Calculated properties

DFT-r2SCAN run on rhodium sulfate [R-3] finished: atomic volume = 12.4 Å3/atom
r2SCAN+rVV10 run on copper(I) tetrabromoaluminate [P-42c] finished: atomic volume = 27.8 Å3/atom; vs experimental value: volume = 29.04 Å³/atom (293 K, diffraction)